| crystal | symmetry | case | experiment | method | remark | result |
|---|---|---|---|---|---|---|
| HfMoN2 | P-6m2 | (11-20) surface, 5.9 Å film | - | PBEsol | - | surface energy 2.47 J/m² |
| 3R-silver indium oxide | - | Sn incorporated on the In sublattice (Sn_In), 1 out of 7 | - | PET-OMAD-S (machine-learned potential) | - | substitution energy -0.13 eV |
| PbSe5Sn4(100) | #139 | slab thickness = 4.2 Å | - | HSE03 | - | computed smallest direct gap 1.760 eV |
| BiPb(001) | #225 | slab thickness = 6.4 Å | - | LDA | doubtful | density of states within about 0.2 eV of the Fermi level 0.622 states/eV per atom |
| ordered InTe0.5Se0.5 | #186 | - | - | LDA | - | elastic constant C44 7.76 GPa; Poisson's ratio (Hill average) 0.286 |
| AsGaInN | #156 | - | - | PET-OMat-S (machine-learned potential) | - | bulk modulus 79 GPa |
| CrN5Zr4 | #71 | neutral Zr-site vacancy (V_Zr) (site 1 of 2), supercell of 30 atoms | - | HSE06 | - | net spin moment of the cell 8.71 μB; largest spin moment on one atom 2.758 μB |
| In2GaSb3 | Imm2 | - | - | PBE | - | formation energy -0.13 eV per atom |
| ordered InP0.25As0.75 | #160 | - | - | r2SCAN | - | lattice constant a 4.284 Å; lattice constant c 41.97 Å |
| LiAsSe2 | Cc | (010) surface, 13.5 Å film | - | PW91 | - | ionization energy 5.16 eV |
| InGa2As3 | Imm2 | (010) surface, 6.2 Å film | - | r2SCAN | - | ionization energy 5.23 eV |
| MgZn3O4 | P3m1 | Cl substituting for O (site 1 of 4), 1 in 16 | Mg0.25Zn0.75O (alloy, wurtzite, P63mc): band gap = 3.8 eV (film, 300 K, optical absorption) | r2SCAN | - | computed widest gap near the Fermi level 1.604 eV; computed gap between filled and empty levels 0.000 eV |
| corundum-type indium oxide | - | - | volume = 12.61 Å³/atom (diffraction) | PBE | - | volume 13.2 Å³ per atom |
| AlMn3 | #225 | - | - | LDA | not the ground state; doubtful: it includes the strain energy of another functional's geometry | formation energy -0.03 eV per atom |
| As2CuY(100) | #129 | slab thickness = 3.9 Å | - | r2SCAN | - | work function 4.34 eV |
| WS2 | P63/mmc | sheet, 1 layer | WS2 (R3m): ionisation energy = 5.74 eV (film, 1 layer) | rVV10 | - | ionization energy 5.85 eV |